{"compound": "tetragonal BaAl4", "space_group": "I4/mmm, tetragonal", "method": "r²SCAN", "lattice constant a [Å]": 4.559, "lattice constant c [Å]": 11.33, "density [g/cm³]": 3.458, "mean distance to the nearest neighbour [Å]": 2.869, "shortest distance from Ba to its first shell of neighbours [Å]": 3.496, "longest distance from Ba to its first shell of neighbours [Å]": 3.636, "expt.": "a = 4.566, c = 11.278 Å (body-centred tetragonal BaAl4 type), density 3.54 g/cm³ (X-ray density)"}
{"compound": "AgCuSe", "space_group": "Cmcm", "system": "at 15 GPa", "method": "PBEsol", "density [g/cm³]": 9.568, "mean distance to the nearest neighbour [Å]": 2.561, "shortest distance from Cu to its first shell of neighbours [Å]": 2.467, "longest distance from Cu to its first shell of neighbours [Å]": 2.468, "change in volume [%]": -24.69, "expt.": "AgCuSe (eucairite) at ambient pressure: density 7.887 g/cm³ (X-ray density)"}
{"compound": "HoFeGa3", "space_group": "P4/mmm", "method": "PBE", "energy of formation [eV per atom]": -0.41}
{"compound": "hexagonal Be2Mn", "space_group": "P6_3/mmc, hexagonal", "system": "+1.6% equibiaxial strain in (0001)", "method": "TPSS", "density of states within about 0.4 eV of the Fermi level [states/eV per atom]": 0.674}